First-principles data

Task: estimate the LDA result for Li$_5$PS$_4$Cl$_2$ (Amm2, no. 38) (uniaxial strain ε = -1.5% along [010]).
Answer: volume 17.2 Å³/atom

In experiments on TaKO3 (Pm-3m), the volume is 12.69 Å³/atom (298 K, diffraction).
Q: What does r²SCAN give for TaKO$_3$ (Amm2, no. 38)?
A: The volume is 12.7 Å³/atom.

Q: What does TPSS give for MgAg4Cd2Sn (R-3m) (remark: doubtful: it includes the strain energy of another functional's geometry)?
A: The formation energy is -0.07 eV/atom.

Q: What does MACE-MPA-0 (machine-learned potential) give for AgYNa$_2$Br$_6$ (Fm-3m, no. 225) (remark: without LO-TO splitting)?
A: The highest zone-center phonon is 185 cm-1.

Q: What does PBE give for BiVNiO6 (Cc, #9) (remark: doubtful: it includes the strain energy of another functional's geometry)?
A: The formation energy is -1.27 eV/atom.

Task: estimate the revPBE result for ordered Ge$_{0.5}$Si$_{0.5}$C (Pmm2, no. 25) (remark: doubtful: it includes the strain energy of another functional's geometry).
Answer: formation energy 0.67 eV/atom

Q: What does r²SCAN give for KFe11O17 (R3m)?
A: The calculated gap between filled and empty bands at the mesh's k-points, which can be wider than the band gap (0 if under 0.1 eV) is 1.13 eV.

Task: estimate the rev-vdW-DF2 result for ZnSn$_2$MgO$_4$ (Imm2, no. 44) (at 3 gigapascals) (remark: doubtful).
Answer: hole mass (harmonic mean over directions) 0.390 m_e

Task: estimate the GW (G0W0@PBE) result for GaInPAs (Pmm2, no. 25).
Answer: calculated smallest direct gap 0.981 eV

Q: What does PBE give for SnGe (F-43m) (at 4 GPa) (remark: doubtful)?
A: The density of states within about 0.2 eV of the Fermi level is 0.031 states/eV per atom.

Task: estimate the HSE06 result for AlScGaInO$_6$ (Cm, no. 8) (at 2.5 gigapascals).
Answer: calculated smallest direct gap 4.529 eV

In the lab, unstrained As2O5 (phase not stated) shows a density of 4.32 g/cm³ (described as amorphous powder).
Task: estimate the PBEsol result for As$_2$O$_5$ (Fdd2, no. 43) (-1.2% biaxial strain parallel to (100)).
Answer: lattice constant a 8.698 Å, lattice constant b 17.53 Å, lattice constant c 5.598 Å, density 3.576 g/cm³, mean distance to the nearest neighbour 1.682 Å and shortest distance from As to its first shell of neighbours 1.624 Å

Q: What does PBE+D3(BJ) give for AlB$_3$N$_2$P$_2$ (P3m1, no. 156) (at 0.5 gigapascals)?
A: The change in volume is -0.485 %.

Task: estimate the HSE06@PBE result for AlGaInN$_3$ (Cm, no. 8) (+1.2% biaxial strain parallel to (010)).
Answer: calculated smallest direct gap 2.062 eV

As measured, AlN (P63mc) has a shear modulus of 131 GPa (ceramic, average over several tests, plate impact tests), a Young's modulus of 310 GPa (ceramic, 99.8% pure), a C11 of 410 GPa (wurtzite, 300 K), a C33 of 395 GPa (hexagonal, single crystal, 298 K) and a C44 of 118 GPa.
Q: What does LDA give for wurtzite AlN?
A: The shear modulus (Hill average) is 123.8 GPa, the Young's modulus (Hill average) is 310.5 GPa, the elastic constant C11 is 396.2 GPa, the elastic constant C33 is 369.8 GPa and the elastic constant C44 is 115.2 GPa.

Task: estimate the PBE result for BiNaSeTe (P3m1, no. 156).
Answer: electron effective mass 0.40 m_e

Q: What does rev-vdW-DF2 give for SnSeTe (P3m1, no. 156)?
A: The bulk modulus is 48 GPa.

Task: estimate the MACE-MPA-0 (machine-learned potential) result for Cr$_2$VZr$_4$N$_7$ (C2/m, no. 12).
Answer: volume 10.9 Å³/atom

Q: What does LDA give for PdCrOSe (Cm, no. 8)?
A: The density of states within about 0.4 eV of the Fermi level is 0.641 states/eV per atom and the largest spin moment on one atom is 1.946 μB.

Task: estimate the MACE-MPA-0+D3(BJ) (machine-learned potential) result for ordered InSe$_{0.625}$S$_{0.375}$ (P3m1, no. 156) (remark: without LO-TO splitting).
Answer: highest zone-center phonon 286 cm-1

Q: What does PBE+D3 give for CdI2-type MgBr$_2$ (remark: without LO-TO splitting)?
A: The highest zone-center phonon is 297 cm-1.

Task: estimate the Tersoff (force field) result for ordered Si$_{0.5}$Ge$_{0.5}$ (C2/m, no. 12) (+1.5% biaxial strain parallel to (100)).
Answer: volume 21.7 Å³/atom

Experiment gives unstrained CrTe (P63/mmc) a volume of 21.31 Å³/atom (diffraction).
Q: What does PBEsol give for NiAs-type CrTe (P6$_3$/mmc, no. 194) (uniaxial strain ε = -1% along [11-20])?
A: The volume is 20.9 Å³/atom.

In experiments on unstrained GaN (P63mc), the electron mass is 0.2 m_e.
Q: What does PBE give for wurtzite GaN (P63mc) (+1% uniaxial strain along [11-20], other dimensions held)?
A: The electron effective mass is 0.15 m_e.